Simulation summary

crystal  symmetry  case  method  remark  result  measured
CaZn2N2  P-3m1  -  DFT-HSE06  -  mean atomic volume 12.3 Å³ per atom  -
orthorhombic palladium disulfide  Pbca, #61  -  revPBE  it relaxed far from the starting structure  length of lattice vector a 5.517 Å; lattice parameter b 5.614 Å; lattice constant c 13.469 Å  a = 5.46, b = 5.541, c = 7.531 Å (powder, on the paper's own axes)
cubic Laves phase LuIr2  -  -  vdW-DF3-opt2  -  length of lattice vector a 7.468 Å  a = 7.443 Å (diffraction)
BaNd2ZnO5  I4/mcm  -  BLYP  -  mean atomic volume 15.7 Å³ per atom  volume = 14.72 Å³/atom (diffraction)
BeAl2O4 (beryllium aluminium oxide)  Pnma, #62  geometry optimized with r2SCAN  an optimally tuned hybrid  -  theoretical minimum direct band gap 10.15 eV  band gap = 9.0 eV (single crystal, 300 K, estimate from VUV reflection and luminescence excitation spectra)
t-tellurium  -  -  MS2  -  theoretical energy band gap 0.10 eV  band gap = 0.34 eV (crystalline Te)
orthorhombic zinc germanium dinitride  -  -  vdW-DF2  -  mean atomic volume 12.5 Å³ per atom  volume = 11.40 Å³/atom (diffraction)
orthorhombic strontium metaplumbate  -  -  DFT-PBEsol  -  E_form -1.80 eV per atom  formation enthalpy = -949.4 kJ/mol (powder, 298.15 K, isoperibol solution calorimetry in 6M HCl)
IrS2 (iridium disulphide)  Pnma, #62  -  PET-OMat (a learned potential that was trained on PBE), at its own relaxed structure and not DFT's  -  E_form -0.38 eV per atom  formation enthalpy = -138 kJ/mol
PtPb  P63/mmc  -  AM05  -  E_form -0.18 eV per atom  formation enthalpy = -69 kJ/mol (give or take 0.034, by direct synthesis calorimetry)
chalcopyrite cadmium silicon diphosphide  -  -  RPBE  -  E_form -0.22 eV per atom  formation enthalpy = -108.8 kJ/mol
Nb3Au  Pm-3n  -  OFR2  -  longitudinal sound speed c_l 5.04 km s⁻¹; shear-wave speed 2.43 km s⁻¹; Debye temperature T_D 305 K  Debye temperature = 280 K (A15, calorimetric)